{"compound": "ReIrCu2N6", "space_group": "R-3", "system": "at 8 GPa", "method": "PET-OMat-S (machine-learned potential)", "atomic volume [Å³ per atom]": 10.1}
{"compound": "ordered Ba0.5Ca0.5ZrO3", "space_group": "P4/mmm", "method": "DFT (PBEsol)", "energy difference ΔE with respect to the Amm2 phase [meV atom⁻¹]": 21.79}
{"compound": "Sn3Ge3N8", "space_group": "R-3m", "method": "DFT (r2SCAN)", "ρ_calc [g cm⁻³]": 7.063, "mean NN distance [angstrom]": 1.974, "length of lattice vector a [angstrom]": 6.115, "Sn-site bond length averaged over the 6 nearest neighbours [angstrom]": 2.150}
{"compound": "In6P5N", "space_group": "P31m", "system": "on the lattice of In6As5N", "method": "hybrid DFT (HSE06)", "theoretical direct band gap [eV]": 0.333}
{"compound": "rock salt HfC", "space_group": "Fm-3m", "method": "DFT (PBEsol)", "Poisson's ratio (Voigt–Reuss–Hill average)": 0.197, "longitudinal sound velocity vl (polycrystalline) [km/s]": 6.293, "transverse wave speed cT in a polycrystalline solid [km/s]": 3.867, "ΘD (elastic) [K]": 551.1, "observed": "Poisson's ratio 0.18 (cubic), Debye temperature 549 K (calorimetric, per gram-atom basis, average or preferred value, low-temperature heat capacity)"}
{"compound": "ordered LiTa0.5Nb0.5O3", "space_group": "R3", "system": "-0.8% biaxial strain in the (0001) plane", "method": "DFT-LDA", "remark": "doubtful", "conduction-band effective mass [mₑ]": 1.17}
{"compound": "GeSb2Se2Te2", "system": "ultrathin sheet, +3.6% biaxial strain in its plane", "method": "DFT (PBE)", "remark": "doubtful", "ionization potential (IP) [eV]": 4.52}
{"compound": "zb-MnAs", "method": "DFT (PBEsol)", "magnetization M [μB/atom]": 1.65, "observed": "MnAs (phase not stated): saturation moment per atom 1.7 μB (extrapolated to 50 at.% As and 0 K)"}
{"compound": "MnCo2TiF10", "space_group": "P2_1/c", "method": "PBE+U", "magnetization M [μB/atom]": 0.07}
{"compound": "ordered BiSbS1.5Se1.5", "space_group": "R3m", "system": "+0.5% uniaxial strain along [1-100]", "method": "PBE+D3(BJ)", "conduction-band effective mass [mₑ]": 0.19}
{"compound": "V2CN", "space_group": "P-3m1", "system": "spins ferromagnetic", "method": "DFT (PBE)", "magnetization M [μB/atom]": 0.15}
{"compound": "Sb2Se2Te", "space_group": "R-3m", "method": "PBE+D3(BJ)", "remark": "without LO-TO splitting", "top zone-centre optical mode [cm^-1]": 192}
{"compound": "RuCo5", "space_group": "C2/m", "system": "-1% biaxial strain in the (100) plane", "method": "DFT (PBEsol)", "length of lattice vector a [angstrom]": 12.96, "unit cell dimension b [angstrom]": 2.468, "lattice parameter c [angstrom]": 4.281, "ρ_calc [g cm⁻³]": 10.17, "mean NN distance [angstrom]": 2.437, "shortest center-to-vertex distance in the Co coordination polyhedron [angstrom]": 2.414}
{"compound": "GaInAsN", "space_group": "P3m1", "method": "DFT-LDA", "density of states within about 0.2 eV of the Fermi energy [states/eV per atom]": 0.340, "mean Fermi velocity ⟨vF⟩ [10⁵ m/s]": 4.636}
{"compound": "ZrS2", "system": "ultrathin sheet", "method": "optB88-vdW", "ionization potential (IP) [eV]": 6.77}
{"compound": "NbWReS6", "system": "ultrathin sheet", "method": "DFT (r2SCAN)", "theoretical direct band gap [eV]": 1.495}
{"compound": "ordered TiS1.5Se0.5", "space_group": "P3m1", "method": "hybrid DFT (HSE06)", "theoretical bandgap [eV]": 0.00}
{"compound": "MnO2", "space_group": "P4_2nm", "system": "at 8 GPa", "method": "DFT (r2SCAN)", "hole effective mass mh* harmonically averaged over directions [mₑ]": 1.673, "highest spin moment of any atom [μB]": 2.353, "observed": "MnO2 (rutile, P42/mnm) at ambient pressure: ordered moment 2.34 μB (for Mn, neutron scattering)"}
{"compound": "beta-Y2Si2O7", "space_group": "C2/m", "method": "MS2", "theoretical direct band gap [eV]": 5.215}
{"compound": "Mn3Co3Si2", "space_group": "P-4m2", "method": "DFT (PBEsol)", "atomic volume [Å³ per atom]": 10.8}
{"compound": "Fe7Pt", "space_group": "Cmmm", "method": "EAM (force field)", "remark": "without LO-TO splitting", "top zone-centre optical mode [cm^-1]": 317}
{"compound": "CdIn2Se2Te2", "space_group": "C2", "method": "SevenNet-l3i5 (machine-learned potential)", "bulk modulus B0 [GPa]": 22}
{"compound": "ordered AlAs0.875Sb0.125", "space_group": "Pm", "method": "DFT (PBEsol)", "longitudinal sound velocity vl (polycrystalline) [km/s]": 5.578, "transverse wave speed cT in a polycrystalline solid [km/s]": 3.101, "ΘD (elastic) [K]": 358.2}
{"compound": "VC", "space_group": "P63/mmc", "system": "started as wurtzite", "method": "DFT (r2SCAN)", "remark": "doubtful: it includes the strain energy of another functional's geometry", "ΔE relative to the B1 phase [meV atom⁻¹]": 76.65}